{"formula": "monoclinic Sn2GeS2Se4", "sg": "C2/m, #12", "xc": "HSE06+D3", "mean layer spacing [Å]": 6.231}
{"formula": "(11-20) hexagonal Li-Yb-Pb compound LiYbPb surface", "sg": "P-6m2, #187", "case": "t_film = 9.7 Å", "xc": "PBEsol", "E_surf [J/m2]": 0.86}
{"formula": "rhombohedral sodium terbium sulfide NaTbS2", "sg": "R-3m, #166", "xc": "PBEsol", "net magnetization [Bohr magnetons per atom]": 1.50}
{"formula": "tetragonal ordered LiHf0.5Ti0.5RhPb", "sg": "P-4m2, #115", "xc": "HSE06", "theoretical density [g/cm³]": 10.93, "average distance from each atom to its closest neighbor [Å]": 2.745, "mean nearest-neighbour (NN) distance of hafnium for a coordination number of 8 [Å]": 2.802, "mean nearest-neighbour (NN) distance of titanium for a coordination number of 8 [Å]": 2.736}
{"formula": "monoclinic W-Ni-Ru compound WNi2Ru2", "sg": "C2/m, #12", "xc": "r²SCAN", "mean nearest-neighbour (NN) distance of nickel for a coordination number of 12 [Å]": 2.622, "mean nearest-neighbour (NN) distance of ruthenium for a coordination number of 12 [Å]": 2.635}
{"formula": "hexagonal Fe-Pt compound Fe3Pt", "sg": "P6_3/mmc, #194", "lab value": "Fe3Pt (Pm-3m): volume = 14.49 Å³/atom (diffraction)", "xc": "r²SCAN", "volume [A^3/atom]": 13.1}
{"formula": "trigonal Nb3TeCl7", "sg": "P-3m1, #164", "case": "two-dimensional crystal, 1 monolayer", "xc": "r²SCAN+D3(BJ)", "cleavage energy Ecl [J/m2]": 0.26}
{"formula": "orthorhombic beryllium zinc iodide BeZnI4", "sg": "I222, #23", "case": "indium replacing zinc, 1 in every 8 substituted", "xc": "LDA", "computed largest energy gap near the Fermi level [eV]": 1.478, "computed ε(lowest unoccupied) − ε(highest occupied) [eV]": 0.158}
{"formula": "cubic La2O3", "sg": "Ia-3", "lab value": "La2O3 (P-3m1): formation enthalpy = -435 kcal/mol (298 K)", "xc": "r²SCAN", "E_form [eV atom⁻¹]": -3.76}
{"formula": "Mg3RhAg2", "sg": "P4/mmm", "xc": "PBEsol", "stiffness matrix element C33 [GPa]": 98.52, "stiffness matrix element C44 [GPa]": 61.91, "isotropic Poisson ratio (VRH)": 0.287, "isotropic aggregate VP [km s⁻¹]": 4.649, "transverse sound velocity vt of the polycrystalline aggregate [km s⁻¹]": 2.540, "Debye characteristic temperature from elastic data [K]": 330.3}
{"formula": "(100) tetragonal Ir-Zn compound Ir3Zn surface", "sg": "I4/mmm, #139", "case": "t_film = 7.6 Å", "xc": "PBEsol", "work function φ [eV]": 5.33}
{"formula": "(001) tetragonal titanium cobalt germanide TiCo4Ge6 surface", "sg": "I-42m, #121", "case": "t_film = 12.7 Å", "xc": "HISS", "remark": "doubtful: it includes the strain energy of another functional's geometry", "E_surf [J/m2]": 1.78}
{"formula": "GeAsSe", "case": "Si substituting for As in a sheet, 1 in 12", "xc": "r²SCAN", "a-axis lattice constant [Å]": 3.813, "b-axis length [Å]": 6.971, "distance between the outermost atomic planes [Å]": 3.497, "mean dopant–neighbour distance over the 3 closest atoms [Å]": 2.435, "change in the in-plane area per atom [%]": -0.410}
{"formula": "hexagonal ordered In0.5Ga0.5Se0.5Te0.5", "sg": "P6_3mc, #186", "case": "two-dimensional crystal, N = 2 layers", "xc": "MS1", "computed VBM–CBM gap [eV]": 1.35}
{"formula": "hexagonal Hf-Ti-In compound Hf3Ti2In3", "sg": "P6_3/mcm, #193", "xc": "PBEsol", "DOS near EF (about ±0.4 eV) [states/eV per atom]": 1.046, "G_VRH [GPa]": 52.16, "polycrystalline Young's modulus (Hill) [GPa]": 135.9, "stiffness matrix element C11 [GPa]": 195.2, "stiffness matrix element C12 [GPa]": 104.2, "stiffness matrix element C13 [GPa]": 65.97}
{"formula": "(010) orthorhombic Pb3CdSeTe3 surface", "sg": "Amm2, #38", "case": "t_film = 13.2 Å", "xc": "PBEsol", "remark": "doubtful: the cell's symmetry or starting geometry may have kept it from a lower structure", "E_surf [J/m2]": 0.49}
{"formula": "cubic Ru-Sn compound Ru3Sn7", "sg": "Im-3m, #229", "case": "bismuth replacing tin (7-fold site), 1 in every 28 substituted", "xc": "r²SCAN", "substitution energy [eV]": 0.31}
{"formula": "orthorhombic Hf2TaZr3GaBi2", "sg": "Amm2, #38", "xc": "r²SCAN", "theoretical density [g/cm³]": 10.98, "average distance from each atom to its closest neighbor [Å]": 2.824, "a-axis lattice constant [Å]": 3.982, "b-axis length [Å]": 13.05, "c-axis lattice parameter [Å]": 7.561, "mean nearest-neighbour (NN) distance of hafnium for a coordination number of 12 [Å]": 3.118}
{"formula": "tetragonal yttrium silicide YSi3", "sg": "I4/mmm, #139", "case": "titanium replacing yttrium (site 2 of 2), 25% Ti substitution", "xc": "HSE06", "DOS near EF (about ±0.4 eV) [states/eV per atom]": 0.367}
{"formula": "trigonal Fe-Co-Pd compound FeCo6Pd", "sg": "P3m1, #156", "xc": "PET-OMat-S (machine-learned potential)", "volume [A^3/atom]": 11.6}
{"formula": "(100) tetragonal Ir-Cu-Zn compound Ir3CuZn4 surface", "sg": "I4/mmm, #139", "case": "t_film = 6.3 Å", "xc": "r²SCAN+SOC", "remark": "doubtful: it includes the strain energy of another functional's geometry", "E_surf [J/m2]": 1.81}
{"formula": "RuAl2", "sg": "Fddd", "case": "(100) surface, 3.5 Å film", "xc": "LDA", "remark": "doubtful: it includes the strain energy of another functional's geometry", "E_surf [J/m2]": 2.34}
{"formula": "triclinic Sc9SbGe6", "sg": "P1, #1", "case": "middle pair", "xc": "r²SCAN", "DOS near EF (about ±0.4 eV) [states/eV per atom]": 0.583, "pairwise interaction energy ΔE_int (positive = repulsive) [eV]": -0.920}
{"formula": "orthorhombic lead cadmium sulfide Pb2CdS3", "sg": "Imm2, #44", "xc": "PBEsol", "frequency of the lowest Γ-point optical mode (negative values denote imaginary frequencies) [1/cm]": 37.19}
{"formula": "(100) tetragonal Pt-Ni-Zn compound Pt2NiZn surface", "sg": "I4/mmm, #139", "case": "t_film = 9.7 Å", "xc": "HSE06", "DOS near EF (about ±0.2 eV) [states/eV per atom]": 0.256, "degree of spin polarisation around EF [%]": -11.59, "largest atomic spin magnetic moment [Bohr magnetons]": 1.446}
{"formula": "Ba2Mg2Ga", "sg": "P-1", "xc": "r²SCAN+SOC", "DOS near EF (about ±0.4 eV) [states/eV per atom]": 0.626}
{"formula": "monoclinic CaLaFeSnO6", "sg": "Pc, #7", "xc": "N12", "remark": "not the ground state", "largest atomic spin magnetic moment [Bohr magnetons]": 3.866}
{"formula": "(110) tetragonal Sr-Hf-Pd compound SrHfPd2 surface", "sg": "P4/mmm, #123", "case": "t_film = 7.2 Å", "xc": "BLYP", "remark": "doubtful: it includes the strain energy of another functional's geometry", "E_surf [J/m2]": 0.47}
{"formula": "tetragonal Ta-Rh-Al compound TaRh2Al", "sg": "I4/mmm, #139", "xc": "mBEEF", "volume [A^3/atom]": 14.4}
{"formula": "(100) tetragonal La-Pd-Ag compound LaPd5Ag2 surface", "sg": "I4/mmm, #139", "case": "t_film = 10.4 Å", "xc": "GAM", "computed VBM–CBM gap [eV]": 0.00}
{"formula": "orthorhombic ordered Hg0.75Zn0.25Te", "sg": "Amm2, #38", "case": "lithium replacing mercury (site 1 of 2), 1 in every 12 substituted", "xc": "r²SCAN", "a-axis lattice constant [Å]": 4.513, "b-axis length [Å]": 9.110, "c-axis lattice parameter [Å]": 12.89, "mean dopant–neighbour distance over the 4 closest atoms [Å]": 2.680, "change in cell volume per atom [%]": -1.601}
{"formula": "rhombohedral Ti-Mo compound TiMo4", "sg": "R-3m, #166", "case": "tantalum replacing titanium, 1 in every 7 substituted", "xc": "r²SCAN", "substitution energy [eV]": 0.10}